B2 NiMn (Pm-3m), (110) surface, film 4.1 angstroms in thickness | DFT (PBEsol) | surface energy: 2.04 J/m2
Ga4AsPSb2 (Pm) | PW91 | volume: 26.0 Å³/atom
Ba3SrTe4 (Pm-3m) | DFT (PBEsol) | highest zone-centre vibration of the computed cell: 111.6 cm⁻¹ | energy of mixing from BaTe and SrTe in the Fm-3m structure: 16.05 meV/atom
silicon ditelluride (I-42d), (110) surface, film 11.1 angstroms in thickness | DFT (PBE) | electron affinity: 4.45 eV
WMo3Te8 (Imm2), neutral Te vacancy defect (site 4 of 4), 24-atom cell, chemical potentials of the pure elements | rVV10 | defect formation energy: 2.72 eV
alpha-GeTe (R3m), (11-20) surface, 16.6 Å film | HSEsol | ionization energy: 4.95 eV
Cu5ZnS4Te2 (P3m1), substitutional P on the S site (site 3 of 4), 8.33% P-doped | PBE+D3(BJ) | lattice constant a: 3.776 Å | mean distance from the doped site to its 4 nearest neighbours: 2.205 Å | change in volume per atom: -0.386 %
2H-SiC (P63mc), (11-20) surface, 9.2 Å film, hydrogen-capped | HSE06@PBE | theoretical band gap: 3.82 eV; vs measured: bulk SiC (P63mc): band gap = 3.33 eV (optical)
CoNiCu (I4mm), (110) surface, film 7.1 angstroms in thickness | r2SCAN meta-GGA | density of states within about 0.2 eV of the Fermi level: 0.896 states/eV per atom | spin polarisation near the Fermi level: -63.47 % | largest spin moment on one atom: 2.044 μB
InAlPAs (P3m1), (11-20) surface, film 8.2 angstroms in thickness | DFT (PBEsol) | ionization energy: 5.48 eV
GaAlAs2 (Cm), substitutional Si on the Ga site (site 2 of 2), 1 in every 9 substituted | r2SCAN meta-GGA | lattice constant a: 6.948 Å | lattice constant b: 12.05 Å | lattice constant c: 6.924 Å | mean distance from the doped site to its 4 nearest neighbours: 2.405 Å | change in volume per atom: -0.256 %
Ga4TeSe2S (P2/m), two-dimensional structure, 2L | PET-OMat-S+D3(BJ) (machine-learned potential) | cleavage energy: 0.33 J/m2
TiAl (P-6m2), Sc substituting for Ti, 1 in 18 | DFT (PBEsol) | density of states within about 0.4 eV of the Fermi level: 1.091 states/eV per atom
NbRu2Al (Fm-3m) | r2SCAN meta-GGA | density of states within about 0.2 eV of the Fermi level: 0.039 states/eV per atom
Al2AsBi (P3m1) | HSE06 hybrid DFT | theoretical smallest direct gap: 0.213 eV
zinc blende SiGe, substitutional Mn on the Si site, 1 in every 27 substituted | PET-OMat-S (machine-learned potential) | substitution energy: 1.77 eV
B3BiAsSb (P3m1), (11-20) surface, film 3.7 angstroms in thickness | HSE06 hybrid DFT | theoretical smallest direct gap: 2.029 eV
Li2Zn (R3m), (11-20) surface, film 5.7 angstroms in thickness | PBE+D4 | surface energy: 0.59 J/m2
Ag2GeS3 (Cmc21), (010) surface, film 7.0 angstroms in thickness | DFT (PBE) | surface energy: 0.18 J/m2
magnesia (Fm-3m), (110) surface, film 10.4 angstroms in thickness | SevenNet-l3i5 (machine-learned potential) | surface energy: 2.08 J/m2; vs measured: MgO (Fm-3m): mean surface energy = 1 J/m² (298 K)
hcp nickel, (0001) surface, film 8.0 angstroms in thickness | DFT-LDA | work function: 5.53 eV; vs measured: Ni (phase not stated): work function = 5.15 eV (clean surface in vacuum)
Ag (Fm-3m), neutral Ag interstitial, 27-atom cell, from the pure elements | SCC-DFTB (tight binding) | defect formation energy: 2.29 eV
CoAg (P-6m2), (11-20) surface, film 7.9 angstroms in thickness | SevenNet-l3i5 (machine-learned potential) | surface energy: 0.94 J/m2
diindium tritelluride (R-3m), two-dimensional structure, 1 ML | DFT-LDA (remark: doubtful: it includes the strain energy of another functional's geometry) | energy of formation: -0.17 eV/atom